DFT-PBEsol run on BaSrScSbO6 (F-43m, cubic) (remark: doubtful) finished: directional harmonic mean hole mass ⟨1/mh*⟩⁻¹ = 1.136 m_0
TM run on AgZn2InSe4 (I-42m, tetragonal) finished: formation energy = -0.45 eV/atom
DFT (r2SCAN) run on Pb6ZnSe7 (I4/mmm, tetragonal) finished: D_calc = 7.735 g/cm³, mean nearest-neighbour distance = 2.817 Å, unit-cell edge length a = 4.344 Å, lattice constant c = 42.36 Å, ⟨d⟩ from the Zn site to its 6 NNs = 2.879 Å
HSE12s run on NbMoRh2Al4 (P-4m2, tetragonal) finished: average volume per atom = 14.8 Å^3/atom
DFT-PBEsol run on Mg2SnPbS2Se2 (Cm, monoclinic) finished: formation energy = -0.88 eV/atom
r2SCAN0 run on ZrGeO4 (Cmmm, orthorhombic), P = 4 GPa finished: calculated band gap Eg = 4.35 eV
hybrid DFT (HSE06) run on Na2HgTe2 (P21/m, monoclinic), fixed In2HgTe2 cell finished: mean density of states in a window of roughly ±0.2 eV centred on EF = 0.464 states/eV per atom
MACE-MPA-0 (machine-learned potential) run on Sr2Pb3GeSb3As (Cm, monoclinic) finished: isotropic shear modulus μ (Hill approximation) = 14.75 GPa, VRH Young's modulus = 37.98 GPa, frequency of the highest optical mode at Γ in the computed cell = 141.3 1/cm, Sr2Ge4Sb3As–Sr2Pb4Sb3As mixing energy (Cm endmembers as reference) = 2.353 meV per atom, Voigt-Reuss-Hill Poisson ratio ν_VRH = 0.288, longitudinal acoustic velocity (polycrystalline average) = 2.744 km/s
r2SCAN+SOC run on TaV (Pm-3m, cubic), (1+1) SL finished: average volume per atom = 15.7 Å^3/atom
PET-OMat-S (machine-learned potential) run on HfV2MoO6 (R3) finished: lowest optical phonon frequency at Γ (imaginary shown as negative) = 149.6 1/cm
DFT-PBEsol run on CoNiGe2Si2 (R-3m, rhombohedral) finished: mean density of states in a window of roughly ±0.2 eV centred on EF = 0.205 states/eV per atom, isotropic shear modulus μ (Hill approximation) = 62.92 GPa, VRH Young's modulus = 166.0 GPa, C11 = 249.0 GPa, C12 = 109.1 GPa, C13 = 103.0 GPa
AM05 run on Sc2RuAl (P4/mmm, tetragonal), P = 1.5 GPa (remark: without LO-TO splitting) finished: highest Γ-point phonon frequency = 306 1/cm
DFT (LDA) run on NiCu3 (Cmmm) (remark: doubtful: it includes the strain energy of another functional's geometry) finished: formation energy = 0.01 eV/atom
rVV10 run on Zn4TeSeCl4 (C2/m, monoclinic) finished: calculated band gap Eg = 0.00 eV
DFT (r2SCAN) run on TiMnRhGe (F-43m, cubic), (001) biaxial strain, ε = -0.8% finished: strain energy = 2.179 meV per atom, average in-plane stress (tensile positive) = -3.355 GPa
r2SCAN+D3(BJ)-ATM+SOC run on HfZrCN (Pmm2, orthorhombic) finished: formation energy = -1.42 eV/atom
DFT-PBEsol run on LiSmS2 (R-3m, rhombohedral), [0001], [11-20] shear strain component = +3.38% finished: mean density of states in a window of roughly ±0.2 eV centred on EF = 2.211 states/eV per atom, mean carrier speed at the Fermi energy = 0.550 10⁵ m/s, spin polarisation near the Fermi level = 100 %, largest local magnetic moment (spin contribution) = 5.213 μ_B, strain energy = 1.512 meV per atom, shear stress component = 0.710 GPa
DFT-PBEsol run on AcRhH6 (R-3m, rhombohedral), (0001) biaxial strain, ε = -2% finished: strain energy = 3.622 meV per atom, average in-plane stress (tensile positive) = -3.061 GPa
hybrid DFT (HSE06) run on Ca8AgAu3 (P422, tetragonal) finished: formation energy = -0.45 eV/atom
DFT-PBEsol run on LaTiN2 (P4/mmm, tetragonal) finished: mean density of states in a window of roughly ±0.2 eV centred on EF = 0.504 states/eV per atom, mean carrier speed at the Fermi energy = 2.715 10⁵ m/s, direction-averaged Drude plasma frequency = 3.012 eV, bare in-plane plasma frequency ωp,ab = 2.197 eV, ωp ∥ c = 4.190 eV, (ρλ)_avg over directions = 19.43 10⁻¹⁶ Ω m²
WC run on RuCd2 (I4/mcm, tetragonal) finished: calculated band gap Eg = 0.00 eV
hybrid DFT (HSE06) run on Li3InAl2Se6 (I-4, tetragonal) finished: frequency of the highest optical mode at Γ in the computed cell = 401.2 1/cm
PET-OMat-S (machine-learned potential) run on NaInTe2 (I-42d, tetragonal) finished: average volume per atom = 39.8 Å^3/atom [measured: NaInTe2 (I4/mcm): volume = 31.53 Å³/atom (diffraction)]
hybrid DFT (HSE06) run on ZnVN2 (R-3m, rhombohedral) finished: lowest optical phonon frequency at Γ (imaginary shown as negative) = 76.23 1/cm